First-principles data

Within DFT (PBE), WAg [Cmmm] is found to have an atomic volume of 16.8 A^3/atom.

rhombohedral double perovskite Ba2BiTaO6 (-2% [1-100] uniaxial strain) was studied in DFT (PBE) (remark: doubtful: the cells may differ in a second way, such as a distortion that only some of them made, so their differences needn't come from the stated change), where its lattice constant c equals 15.01 Å, its theoretical density equals 7.863 g/cc, its average distance from each atom to its closest neighbor equals 2.184 Å, its shortest Bi–neighbor distance in the first coordination shell equals 2.363 Å, its distance from Bi to its farthest first-shell neighbor equals 2.369 Å and its average lateral strain equals 0.807 %.

Within PBE+U, RbNiNb2O7 [Pmc2_1] is found to have a maximum spin magnetic moment on a single atom of 1.840 μB.

Within HSE06@PBE, GeSi5 [C2/m] is found to have a computed direct band gap of 1.179 eV.

Within DFT (r2SCAN), HgMnTe2 [P-3m1] is found to have an atomic volume of 29.3 A^3/atom.

Within DFT (PBE), ordered Ta0.75Nb0.25C [C2/c] is found to have a theoretical density of 12.63 g/cc, an average distance from each atom to its closest neighbor of 2.235 Å, an a-axis lattice constant of 10.98 Å, a lattice parameter b of 6.335 Å, a lattice constant c of 5.486 Å and an interaxial angle β in the conventional cell of 109.5 degrees.

Within DFT (r2SCAN), Sr2Cr2SiO7 [P2_1] is found to have a computed gap between occupied and unoccupied bands at the sampled k-points (may overestimate the band gap, reported as 0 below 0.1 eV) of 1.99 eV.

Fe [Fm-3m] was studied in DFT (r2SCAN) (remark: doubtful), where its density of states N(E) averaged over approximately EF ± 0.2 eV equals 1.596 states/eV per atom and its ⟨vF⟩ equals 3.790 10⁵ m/s.

Within PBE0, Sn3N4 [P31c] (+2.4% [1-100] uniaxial strain) is found to have a computed direct band gap of 2.119 eV. In experiments on unstrained Sn3N4 (γ, spinel, Fd-3m), the band gap is 1.55 eV.

Hf2VSe3Te3 [P3m1] was studied in rSCAN, where its density of states N(E) averaged over approximately EF ± 0.2 eV equals 0.394 states/eV per atom, its spin polarization near EF equals 53.94 % and its maximum spin magnetic moment on a single atom equals 1.580 μB.

ZnS [F-43m] (in the unit cell of ZnSe) was studied in PBEsol+D3 (remark: without LO-TO splitting), where its highest phonon wavenumber at q = 0 (without LO–TO splitting) equals 224 cm^-1. Experiment gives unstrained ZnS (F-43m) a highest zone-centre phonon of 278 cm⁻¹ (at 16 K, by Raman scattering).

rock salt PbTe was studied in DFT (LDA), where its computed direct band gap equals 0.741 eV. When PbTe (Fm-3m) is measured, the smallest direct gap is 0.32 eV (rocksalt, 300 K).

Within DFT (PBEsol), GaAl2P2As [P3m1] is found to have a static relative permittivity of 11.7.

Within DFT (PBEsol), Ti2CSi [R-3m] (-0.8% biaxial strain in the (0001) plane) is found to have an out-of-plane strain ε⊥ for the (0001) orientation of 0.544 %.

Within DFT (PBEsol), ReO3 [P6_322] (-3% (0001) biaxial strain) is found to have an out-of-plane strain ε⊥ for the (0001) orientation of 2.226 %.

ZrTiO4 [P-4m2] (at 5 GPa) was studied in TPSS, where its computed VBM–CBM gap equals 2.43 eV. In the lab, ZrTiO4 (alloy, Pbcn) at ambient pressure shows a band gap of 3.65 eV (diffuse reflectance at room temperature).